{"compound": "orthorhombic ZnGeN₂", "space_group": "Pna2₁", "system": "-2.4% biaxial strain in the (001) plane", "experiment": "unstrained ZnGeN2 (Pna21): volume = 11.40 Å³/atom (diffraction)", "method": "CHGNet 0.3.0+D3(BJ) (machine-learned potential)", "V/N [Å³ per atom]": 11}
{"compound": "Ta₃SbO₁₀", "space_group": "P4mm", "method": "HSE06 hybrid DFT", "calculated lowest direct bandgap [eV]": 3.123}
{"compound": "Al3As2Sb", "space_group": "Imm2", "system": "+2.4% uniaxial strain along [100]", "method": "DFT (PBEsol)", "ΔE vs. the undeformed cell [meV per atom]": 3.979, "σ (uniaxial, tension positive) [GPa]": 2.134}
{"compound": "NiAlF₅", "space_group": "C2/m", "method": "DFT (PBEsol)", "minimum distance from Al to its nearest neighbors [angstrom]": 1.750, "largest Al–ligand distance in the first coordination shell [angstrom]": 1.846}
{"compound": "WSSe", "system": "sheet, +3% uniaxial strain in its plane, at right angles to a shortest lattice vector, other dimensions held", "method": "PBE0@PBE", "valence band maximum below the vacuum level [eV]": 6.0}
{"compound": "Si", "space_group": "C2/m", "experiment": "Si (Fd-3m): shear modulus = 66.7 GPa (298 K, Voigt-Reuss-Hill average), Young's modulus = 160 GPa (300 K, nominal value), Poisson's ratio = 0.28 (298 K), microindentation hardness = 1150 kgf/mm², longitudinal speed of sound = 9050 m/s (average value), transverse speed of sound = 5.39 km/s (single crystal)", "method": "modified Tersoff (force field)", "isotropic shear modulus μ (Hill approximation) [GPa]": 33.48, "Hill Young's modulus EH [GPa]": 89.30, "Hill-averaged Poisson ratio": 0.334, "empirical Vickers hardness estimate [GPa]": 5.055, "polycrystalline P-wave velocity [km s⁻¹]": 7.761, "transverse wave speed cT in a polycrystalline solid [km s⁻¹]": 3.877}
{"compound": "NbBi", "space_group": "I4₁md", "method": "DFT-LDA", "calculated bandgap energy [eV]": 0.0}
{"compound": "InGaPSb", "space_group": "P3m1", "system": "-1.6% biaxial strain in the (0001) plane", "method": "DFT (PBE)", "unit-cell parameter a [angstrom]": 4.205, "c [angstrom]": 7.229, "D_calc [g/cc]": 5.059, "average nearest-neighbor distance ⟨dNN⟩ [angstrom]": 2.576, "minimum distance from P to its nearest neighbors [angstrom]": 2.517, "largest P–ligand distance in the first coordination shell [angstrom]": 2.571}
{"compound": "Co₉Ag₂Cu", "space_group": "Pm", "method": "DFT (PBEsol)", "E_form [eV/atom]": 0.2}
{"compound": "zinc blende ZnS", "system": "+1% uniaxial strain along [110], other dimensions held", "method": "PET-MAD-S 1.6 (machine-learned potential)", "ΔE vs. the undeformed cell [meV per atom]": 0.819, "σ (uniaxial, tension positive) [GPa]": 1.299}
{"compound": "Zr2SnMoSe8", "space_group": "P2/m", "method": "MACE-MPA-0 (machine-learned potential)", "remark": "doubtful: it includes the strain energy of another functional's geometry", "E_form [eV/atom]": -0.8}
{"compound": "HfZn₂Ga", "space_group": "P4/mmm", "method": "r2SCAN meta-GGA", "E_form [eV/atom]": -0.4}
{"compound": "HfZr₂TiN₄", "space_group": "C2/m", "system": "+2% uniaxial strain along [001]", "method": "r2SCAN meta-GGA", "V/N [Å³ per atom]": 11}
{"compound": "LaPdSn", "space_group": "F4̄3m", "method": "DFT (PBEsol)", "lowest ω_opt(Γ) (< 0 if imaginary) [1/cm]": 99.67}
{"compound": "InSbSe3", "system": "sheet, on the lattice of BiSbSe3", "method": "MS2", "remark": "doubtful", "valence band maximum below the vacuum level [eV]": 5.5}
{"compound": "Ag₂Se", "space_group": "Fm3̄m", "system": "+2.4% biaxial strain in the (001) plane", "experiment": "unstrained Ag2Se (orthorhombic, P212121): density = 8.2 g/cm³", "method": "DFT (PBE)", "D_calc [g/cc]": 7.290, "average nearest-neighbor distance ⟨dNN⟩ [angstrom]": 2.796, "minimum distance from Ag to its nearest neighbors [angstrom]": 2.796, "largest Ag–ligand distance in the first coordination shell [angstrom]": 2.796, "out-of-plane strain normal to (001) [%]": -4.175}
{"compound": "Y₂ScGaN₄", "space_group": "R3̄m", "method": "PET-OMAD-S (machine-learned potential)", "elastic tensor component C44 [GPa]": 73.82, "Hill-averaged Poisson ratio": 0.324, "polycrystalline P-wave velocity [km s⁻¹]": 6.830, "transverse wave speed cT in a polycrystalline solid [km s⁻¹]": 3.482, "θD from the mean sound velocity [K]": 504.2}
{"compound": "GaAlB₂N₄", "space_group": "P3m1", "system": "-3% biaxial strain in the (0001) plane", "method": "DFT (PBEsol)", "V/N [Å³ per atom]": 8}
{"compound": "cubic K₃Sb", "system": "at 1.5 GPa", "method": "DFT (PBEsol)", "lowest ω_opt(Γ) (< 0 if imaginary) [1/cm]": 75.68}
{"compound": "Ti2SiPb", "space_group": "P-6m2", "system": "on the lattice of Ti2SiGe", "method": "DFT (PBEsol)", "average DOS within approximately ±0.2 eV of the Fermi level [states/eV per atom]": 0.598, "mean magnitude of the group velocity on the Fermi surface [10⁵ m/s]": 2.902}
{"compound": "CdHgSeTe", "space_group": "R3m", "method": "CHGNet 0.3.0 (machine-learned potential)", "remark": "without LO-TO splitting", "maximum zone-center phonon frequency (no LO-TO splitting) [1/cm]": 130}
{"compound": "zinc blende MnN", "space_group": "F4̄3m", "system": "+1% biaxial strain in the (110) plane", "method": "r2SCAN meta-GGA", "remark": "without LO-TO splitting", "maximum zone-center phonon frequency (no LO-TO splitting) [1/cm]": 561}
{"compound": "half-Heusler HfNiSn", "space_group": "F-43m", "method": "LAK", "E_form [eV/atom]": -0.5}
{"compound": "Na2InGa", "space_group": "F-43m", "method": "PBEsol+D3(BJ)", "E_form [eV/atom]": -0.1}
{"compound": "SbNbO₄", "space_group": "P4̄m2", "experiment": "SbNbO4 (stibiocolumbite, Pna21): density = 5.728 g/cm³ (calculated from X-ray cell)", "method": "DFT (PBEsol)", "D_calc [g/cc]": 6.786, "average nearest-neighbor distance ⟨dNN⟩ [angstrom]": 2.111, "unit-cell parameter a [angstrom]": 3.558, "c [angstrom]": 5.387, "mean Sb-site bond distance (CN = 4) [angstrom]": 2.191}
{"compound": "InSe", "space_group": "Pnnm", "method": "MACE-MPA-0 (machine-learned potential)", "V/N [Å³ per atom]": 29}
{"compound": "Si₂GeO₆", "space_group": "C222", "system": "-0.8% uniaxial strain along [100]", "method": "DFT (PBE)", "remark": "doubtful", "reciprocal of the direction-averaged inverse hole effective mass [m0]": 2.857}
{"compound": "Ti₆GaPb", "space_group": "P6̄m2", "system": "at 2 GPa", "method": "DFT (PBE)", "unit-cell parameter a [angstrom]": 5.815, "c [angstrom]": 4.713, "D_calc [g/cc]": 6.788, "average nearest-neighbor distance ⟨dNN⟩ [angstrom]": 2.871, "minimum distance from Ga to its nearest neighbors [angstrom]": 2.883, "largest Ga–ligand distance in the first coordination shell [angstrom]": 2.908}
{"compound": "NaI", "space_group": "Fm3̄m", "experiment": "density = 3.67 g/cm³ (undoped), a = 6.5 Å", "method": "DFT (PBE)", "D_calc [g/cc]": 3.575, "average nearest-neighbor distance ⟨dNN⟩ [angstrom]": 3.265, "unit-cell parameter a [angstrom]": 6.531, "mean I-site bond distance (CN = 6) [angstrom]": 3.265}
{"compound": "MgCd₂ZnO₄", "space_group": "Pm", "method": "DFT (PBE)", "reciprocal of the direction-averaged inverse hole effective mass [m0]": 0.385}
{"compound": "HfNbN₂", "space_group": "C2", "method": "PET-MAD-S 1.6 (machine-learned potential)", "E_form [eV/atom]": -1.6}
{"compound": "HfC", "space_group": "Fm3̄m", "system": "on the lattice of HfN", "experiment": "unstrained HfC (B1 NaCl, Fm-3m): C12 = 114 GPa (298 K), C44 = 180 GPa (298 K); unstrained HfC (Fm-3m): shear modulus = 193 GPa (300 K), C11 = 500 GPa; unstrained HfC (cubic, Fm-3m): Poisson's ratio = 0.18; unstrained HfC (rock salt, Fm-3m): Young's modulus = 424 GPa", "method": "PET-OMAD-S (machine-learned potential)", "isotropic shear modulus μ (Hill approximation) [GPa]": 188.6, "Hill Young's modulus EH [GPa]": 469.9, "elastic tensor component C11 [GPa]": 703.6, "elastic tensor component C12 [GPa]": 110.8, "elastic tensor component C44 [GPa]": 138.2, "Hill-averaged Poisson ratio": 0.246}